1. rock salt cadmium(II) selenide: CHGNet 0.3.0 (machine-learned potential) average volume per atom 24 Å^3/atom; vs experiment: CdSe (P63mc): volume = 28.05 Å³/atom (diffraction)
2. Mo₄Cu in I4/m: EAM (force field) (remark: without LO-TO splitting) maximum zone-center phonon frequency (no LO-TO splitting) 251 cm^-1
3. TiCrNiAl in F-43m: r²SCAN net magnetization 1.2 Bohr magnetons per atom
4. Ga2AlTe3 in C2/m, -2.4% uniaxial strain along [010]: MVS calculated direct band gap 2.336 eV